First-principles data

Q: What does PBEsol give for Ge2Sb2SeTe4 [Cm] (-4.5% biaxial strain in the (010) plane)?
A: The atomic volume is 27 Å³/atom.

Task: estimate the r²SCAN+rVV10 result for ZrMoCN [P3m1] (+3% axial strain in the [0001] direction).
Answer: DOS near E$_F$ (about ±0.2 eV) 0.721 states/eV per atom and avg. Fermi velocity v$_F$ 3.112 10⁵ m/s

Q: What does PET-OMat-S (machine-learned potential) give for Sn4S7Se [R3m] (remark: without LO-TO splitting)?
A: The maximum zone-center phonon frequency (no LO-TO splitting) is 301 1/cm.

Q: What does r2SCAN give for SnGeSi$_2$O$_8$ [P3]?
A: The effective mass of electrons is 0.59 m_0.

Task: estimate the LDA result for PtNiSi [F$\bar{4}$3m] (remark: without LO-TO splitting).
Answer: maximum zone-center phonon frequency (no LO-TO splitting) 283 1/cm

Task: estimate the MACE-MPA-0 (machine-learned potential) result for SrAgAs [P6$_3$/mmc] (+2.4% axial strain in the [1$\bar{1}$00] direction) (remark: without LO-TO splitting).
Answer: maximum zone-center phonon frequency (no LO-TO splitting) 162 1/cm

Q: What does PBEsol give for HfZr$_3$Nb$_2$N$_6$ [P3m1] (biaxial ε$_∥$ = +1%, (0001) plane)?
A: The atomic volume is 11 Å³/atom.

Task: estimate the HSE06@PBE result for KYS$_2$ [R$\bar{3}$m].
Answer: theoretical E$_g$^dir 4.207 eV

Task: estimate the SCAN result for Mo$_3$S$_4$Se$_2$ [P3m1] (remark: doubtful: it includes the strain energy of another functional's geometry).
Answer: ΔE$_f$ -0.6 eV atom⁻¹

Q: What does PBE give for HfNbN$_2$ [P$\bar{6}$m2]?
A: The atomic volume is 11 Å³/atom.

Q: What does PBEsol give for MgCd$_2$SeTe$_2$ [Cm] (+3% axial strain in the [010] direction)?
A: The E$_{strain}$ is 3.232 meV per atom and the tension-positive uniaxial stress is 1.121 GPa.

In the lab, CdS (F-43m) shows a volume of 24.81 Å³/atom (diffraction).
Q: What does BLYP give for zinc-blende CdS [F$\bar{4}$3m]?
A: The atomic volume is 28 Å³/atom.

Task: estimate the LAK result for CoPt$_2$Ni [P3m1].
Answer: magnetic moment per atom 0.9 μB per atom

Q: What does LDA give for BiNbO$_4$ [Cmmm]?
A: The effective mass of electrons is 0.53 m_0.

As measured, FeBr2 (P-3m1) has a = 3.772 Å (CdI2 type) and a density of 4.636 g/cm³ (C6).
Q: What does rev-vdW-DF2 give for CdI2-type FeBr$_2$ [P$\bar{3}$m1]?
A: The cell length a is 3.674 Å, the length of lattice vector c is 6.214 Å, the theoretical density is 4.930 g/cm^3, the average nearest-neighbor distance is 2.602 Å, the smallest first-neighbour distance of bromine is 2.602 Å and the maximum first-shell bond length around bromine is 2.602 Å.

Q: What does revPBE give for O3-NaCoO2 [R-3m] (at 10 GPa)?
A: The atomic volume is 9 Å³/atom.

Q: What does PBE0 give for NaLaTi$_2$O$_6$ [P4/mmm] (at p = 12 GPa)?
A: The theoretical bandgap energy is 4.3 eV.

Q: What does PBEsol give for SnGeHfSiO$_8$ [Imm2] (remark: without LO-TO splitting)?
A: The maximum zone-center phonon frequency (no LO-TO splitting) is 831 1/cm.

Task: estimate the PET-MAD-S 1.6 (machine-learned potential) result for SnSi$_4$CGe$_4$ [R3m].
Answer: ΔE$_f$ 0.3 eV atom⁻¹

Task: estimate the MS2 result for BaSrOSe [P4/mmm].
Answer: atomic volume 27 Å³/atom

Q: What does PET-MAD-S 1.6 (machine-learned potential) give for Ag2ZnSnS4 [I-42m]?
A: The atomic volume is 23 Å³/atom.

Task: estimate the PET-OMAD-S (machine-learned potential) result for Ti$_4$O$_5$ [I4/m] (at p = 6 GPa).
Answer: atomic volume 10 Å³/atom

Task: estimate the PBE result for Hf$_4$ZrC$_4$O [R3m] (-0.8% axial strain in the [1$\bar{1}$00] direction).
Answer: DOS near E$_F$ (about ±0.2 eV) 0.280 states/eV per atom, E$_{strain}$ 1.054 meV per atom and tension-positive uniaxial stress -3.248 GPa

Task: estimate the TASK result for In$_2$AlAs$_2$Sb [Imm2] (+1% axial strain in the [001] direction).
Answer: theoretical bandgap energy 1.1 eV

Q: What does SCAN give for InBN$_2$ [R3m]?
A: The theoretical bandgap energy is 1.1 eV.

Q: What does PBE give for a 2D form of In$_4$Te$_2$SeS (uniaxially strained by +1.5% along a shortest lattice vector)?
A: The cell length a is 4.246 Å, the cell length b is 7.208 Å, the average nearest-neighbor distance is 2.729 Å, the thickness excluding van der Waals radii is 5.489 Å, the smallest first-neighbour distance of selenium is 2.721 Å and the maximum first-shell bond length around selenium is 2.724 Å.

Experimentally, unstrained MnTiO3 (R-3) has an ordered moment of 4.55 μB (powder, for Mn, 4.2 K, neutron diffraction).
Q: What does AM05 give for pyrophanite (MnTiO$_3$) (biaxial ε$_∥$ = -4.5%, (0001) plane)?
A: The maximum spin magnetic moment on a single atom is 4.105 μB.

Task: estimate the PET-MAD-S 1.6 (machine-learned potential) result for MoGeSi [I4mm] (biaxial ε$_∥$ = +2%, (001) plane).
Answer: atomic volume 15 Å³/atom

Q: What does TASK give for cubic BaZrO$_3$ [Pm$\bar{3}$m]?
A: The effective mass of electrons is 0.52 m_0.

Q: What does PBEsol give for Mg$_3$Sb$_2$As$_2$P$_2$ [Cmm2] (+0.5% axial strain in the [010] direction)?
A: The DOS near E$_F$ (about ±0.2 eV) is 0.252 states/eV per atom, the E$_{strain}$ is 0.039 meV per atom and the tension-positive uniaxial stress is 0.155 GPa.

Q: What does CHGNet 0.3.0 (machine-learned potential) give for PtNiGeSi [Pmn21] (+1.6% uniaxial strain along [001], other dimensions held)?
A: The E$_{strain}$ is 1.780 meV per atom and the tension-positive uniaxial stress is 2.305 GPa.

Task: estimate the SevenNet-0 (machine-learned potential) result for Cs4HFBr2 [Cmmm].
Answer: frequency of the lowest Γ-point optical mode (negative values denote imaginary frequencies) -120.5 1/cm